First-principles data

## sodium hexatitanate (space group C2/m, No. 12)
optB86b-vdW results
unit-cell parameter a: 15.098 Å
unit-cell parameter b: 3.740 Å
unit cell dimension c: 9.207 Å
β angle: 98.80 °

## tungsten hexachloride (space group R-3, No. 148)
vdW-DF2 results
unit-cell parameter a: 6.251 Å
unit cell dimension c: 17.105 Å
lab value: a = 6.088, c = 16.68 Å (α)

## RbPb2Br5 (space group I4/mcm, No. 140)
GGA-PBE results
unit-cell parameter a: 8.565 Å
unit cell dimension c: 15.344 Å
lab value: a = 8.43, c = 14.5 Å (K3_4)

## demicheleite-(I) (bismuth sulfide iodide)
HSE results
unit-cell parameter a: 8.846 Å
unit-cell parameter b: 4.177 Å
unit cell dimension c: 10.755 Å
lab value: a = 8.516, b = 4.176, c = 10.264 Å (powder, 300 K, synchrotron XRD, on the paper's own axes)

## bixbyite gadolinium(III) oxide
GGA-PBEsol results
unit-cell parameter a: 10.724 Å
lab value: a = 10.817 Å (bixbyite)

## AlB2-type scandium diboride (space group P6/mmm, No. 191)
r²SCAN results
unit-cell parameter a: 3.145 Å
unit cell dimension c: 3.528 Å
lab value: a = 3.146, c = 3.518 Å (hexagonal)

## zinc disulfide (space group Pa-3, No. 205)
GGA-PBE results
unit-cell parameter a: 5.999 Å
lab value: a = 5.954 Å (pyrite, synthesized under high pressure)

## chalcopyrite cadmium tin phosphide (space group I-42d, No. 122)
GGA-PBEsol results
unit-cell parameter a: 5.887 Å
unit cell dimension c: 11.562 Å
lab value: a = 5.901, c = 11.514 Å (chalcopyrite, 298 K)

## LiBa4Ta3O12 (space group P6_3mc, No. 186)
PBE+D3 results
unit-cell parameter a: 5.797 Å
unit cell dimension c: 19.136 Å
lab value: a = 5.802, c = 19.085 Å (8H perovskite)

## Ba2TiO4 (space group P21/c)
GGA-PBEsol results
unit-cell parameter a: 6.103 Å
unit-cell parameter b: 7.614 Å
unit cell dimension c: 11.736 Å
β angle: 117.27 °

## Zn4Si2O7(OH)2·H2O (space group Imm2)
GGA-PBE results
unit-cell parameter a: 8.538 Å
unit-cell parameter b: 10.846 Å
unit cell dimension c: 5.166 Å
lab value: a = 8.366, b = 10.714, c = 5.113 Å (70 K, diffraction, on the paper's own axes)

## cubic BaTiO3 (space group Pm-3m)
HSE06+D3 results
unit-cell parameter a: 3.942 Å
lab value: a = 4.031 Å (cubic)

## Mg2Cu (space group Fddd)
BLYP results
unit-cell parameter a: 5.315 Å
unit-cell parameter b: 9.182 Å
unit cell dimension c: 18.381 Å
lab value: a = 9.07 Å (oF48, on the paper's own axes)

## uranium tetraboride (space group P4/mbm, No. 127)
revTPSS results
unit-cell parameter a: 6.979 Å
unit cell dimension c: 3.913 Å
lab value: a = 7.075, c = 3.979 Å (UB4 type, X-ray diffraction)

## CeRu4P12 (space group Im-3)
PBE+D3 results
unit-cell parameter a: 8.002 Å
lab value: a = 8.042 Å (polycrystal, X-ray diffraction)

## YbAgGe (space group P-62m)
OFR2 results
unit-cell parameter a: 7.025 Å
unit cell dimension c: 4.213 Å
lab value: a = 7.05, c = 4.14 Å (ZrNiAl type, 298 K)

## dimanganese trioxide (space group Pbca, No. 61)
HSEsol results
unit-cell parameter a: 9.324 Å
unit-cell parameter b: 9.376 Å
unit cell dimension c: 9.282 Å
lab value: a = 9.412, b = 9.418, c = 9.423 Å (diffraction, on the paper's own axes)

## TlAgTe2 (space group I-4m2, No. 119)
AM05 results
unit-cell parameter a: 3.473 Å
unit cell dimension c: 18.772 Å
lab value: a = 3.92, c = 15.22 Å (298 K)

## TiS3 (space group P21/m)
HSEsol results
unit-cell parameter a: 4.920 Å
unit-cell parameter b: 3.366 Å
unit cell dimension c: 8.913 Å
β angle: 97.38 °
lab value: a = 4.948, b = 3.379, c = 8.748 Å (single crystal, single-crystal X-ray diffraction, on the paper's own axes)

## niobium triselenide (space group P2_1/m, No. 11)
vdW-DF2 results
unit-cell parameter a: 10.540 Å
unit-cell parameter b: 3.628 Å
unit cell dimension c: 16.342 Å
β angle: 107.43 °

## Gd5Si3 (space group P63/mcm)
HSE results
unit-cell parameter a: 8.619 Å
unit cell dimension c: 6.378 Å
lab value: a = 8.51, c = 6.39 Å (Mn5Si3 type)

## Th2Se5 (space group Pbcn, No. 60)
r²SCAN+rVV10 results
unit-cell parameter a: 7.995 Å
unit-cell parameter b: 10.676 Å
unit cell dimension c: 8.005 Å
lab value: a = 7.922, b = 10.716, c = 7.938 Å (diffraction, on the paper's own axes)

## tetragonal scheelite bismuth orthovanadate (space group I4_1/a, No. 88)
SCAN results
unit-cell parameter a: 5.115 Å
unit cell dimension c: 11.612 Å
lab value: a = 5.147, c = 11.722 Å (tetragonal scheelite type)

## alpha-VIr
GGA-PBE results
unit-cell parameter a: 5.820 Å
unit-cell parameter b: 6.750 Å
unit cell dimension c: 2.813 Å
lab value: a = 5.791, b = 6.756, c = 2.796 Å (diffraction, on the paper's own axes)